DFT results

At the HSE06 level, the (010) surface of TaNbBi2 (Imm2) (5.8 Å film) (remark: doubtful: the step to a band edge, which was taken from another method's bands, may not hold here) shows a computed band gap E$_{g}$ of 0.0 eV.

According to PBE0@PBE, the (11-20) surface of GaAlN2 (P3m1) (7.9 Å film) has a computed band gap E$_{g}$ of 4.1 eV.

At the PBE level, monoclinic Al2 In1 N3 (Cm) shows a computed band gap E$_{g}$ of 1.6 eV.

At the PBE level, orthorhombic C1 N2 Ti3(001) (Immm) (9.1 Å thick) shows a computed band gap E$_{g}$ of 0.0 eV.

At the HSE06 level, monoclinic O4 Ta1 Y1 (P2$_{1}$) shows a computed band gap E$_{g}$ of 4.6 eV. In the lab, O4 Ta1 Y1 (phase not stated) shows an optical gap of 5.0 eV (luminescence excitation spectrum).

According to optB86b-vdW, tetragonal In3 S4 Tl1 (I-42m) has a computed band gap E$_{g}$ of 0.0 eV.

According to HSE06@PBE, antifluorite K$_{2}$Se has a computed band gap E$_{g}$ of 3.2 eV.

At the HSE06@PBE level, a 2D form of skippenite (Bi$_{2}$Se$_{2}$Te) (3-layer) shows a computed band gap E$_{g}$ of 1.1 eV. In the lab, bulk Bi2Se2Te (alloy, R-3m) shows a band gap of 0.25 eV (ARPES at 10-80 K).

At the LDA level, rhombohedral In1 Li5 Tl1(11-20) (R3m) (6.8 Å thick) shows a computed band gap E$_{g}$ of 0.0 eV.

At the PBEsol level, the (110) surface of TiW6 (C2/m) (4.3 Å film) shows a computed band gap E$_{g}$ of 0.0 eV.

At the PBEsol level, tetragonal Na1 O4 Re1(001) (I4$_{1}$/a) (11.5 Å thick) shows a computed band gap E$_{g}$ of 3.4 eV.

At the LDA+SOC level, cubic In(001) (Im-3m) (9.3 Å thick) shows a computed band gap E$_{g}$ of 0.0 eV. Experiment gives bulk In (I4/mmm) a band gap of 0 eV (a metal, no gap).

At the PW91 level, orthorhombic CsPbBr$_{3}$ (Pnma) shows a computed band gap E$_{g}$ of 2.9 eV.

At the HSE06 level, orthorhombic Hf2 Pb1 Si1(100) (Pmn2$_{1}$) (5.9 Å thick) shows a computed band gap E$_{g}$ of 0.0 eV.

According to PBEsol, trigonal B5 In1 N6 (P31m) has a computed band gap E$_{g}$ of 4.3 eV.

According to HSE06, epsilon-In$_{2}$S$_{3}$ has a computed band gap E$_{g}$ of 1.2 eV. In experiments on In2S3 (I41/amd), the band gap is 2.12 eV (powder, optical characterisation).

At the PBE+D3 level, P-AuBr shows a computed band gap E$_{g}$ of 1.5 eV.

At the PBE level, tetragonal Co1 Cu1 Ni1(100) (I4mm) (6.2 Å thick) shows a computed band gap E$_{g}$ of 0.0 eV.

At the PBE level, AlB2-type CaGa$_{2}$(11-20) (P6/mmm) (10.8 Å thick) shows a computed band gap E$_{g}$ of 0.0 eV.

At the HSE06@PBE level, orthorhombic Hf1 S4 Sn1(110) (Imma) (5.1 Å thick) shows a computed band gap E$_{g}$ of 2.1 eV.

At the GW (G₀W₀@PBE) level, tetragonal ordered Hf$_{0.75}$Zr$_{0.25}$O$_{2}$ (I-42m) shows a computed band gap E$_{g}$ of 6.0 eV.

At the HSE06@PBE level, monoclinic ordered Sn$_{1.5}$Ge$_{0.5}$HfN$_{4}$ (Pm) shows a computed band gap E$_{g}$ of 1.8 eV.

At the PBEsol level, rhombohedral ordered Na$_{0.5}$Li$_{0.5}$TaO$_{3}$ (R3) shows a computed band gap E$_{g}$ of 3.3 eV.

At the PBEsol level, orthorhombic C1 Ge1 Si1(010) (Imm2) (3.4 Å thick) shows a computed band gap E$_{g}$ of 0.0 eV.

According to PBE0@PBE, baddeleyite-type TaNO(001) (10.3 Å thick) has a computed band gap E$_{g}$ of 3.8 eV. As measured, bulk TaNO (P21/c) has a band gap of 2.4 eV.

According to HSE06@PBE, orthorhombic Bi1 Na1 S2 (Fdd2) has a computed band gap E$_{g}$ of 1.7 eV. In the lab, Bi1 Na1 S2 (alloy, Fm-3m) shows a band gap of 1.4 eV (nanostructure, optical absorption).

According to r2SCAN, monoclinic Al2 N3 Y1 (P2$_{1}$/m) has a computed band gap E$_{g}$ of 2.0 eV.

According to PBEsol, orthorhombic Ge1 O4 Ti1(100) (Pmn2$_{1}$) (5.8 Å thick) has a computed band gap E$_{g}$ of 2.9 eV.

According to SCAN, inverse perovskite Ba$_{3}$PbO has a computed band gap E$_{g}$ of 0.0 eV.

At the LDA+U level, anatase TiO$_{2}$(110) (I4$_{1}$/amd) (4.0 Å thick) shows a computed band gap E$_{g}$ of 2.3 eV. When bulk TiO2 (anatase, I41/amd) is measured, the band gap is 3.2 eV.

At the PBEsol level, a (110) surface slab of Ag1 Al2 Cu1 (t ≈ 8 Å, outermost Ag atoms replaced with Ni) shows a computed band gap E$_{g}$ of 0.0 eV.

At the HSE06 level, trigonal Pb2 Se3 Sn1 (P-3m1) shows a computed band gap E$_{g}$ of 0.3 eV. When Pb2 Se3 Sn1 (alloy, Fm-3m) is measured, the band gap is 0.1 eV (film, doped, 2 K, infrared Landau-level magneto-spectroscopy).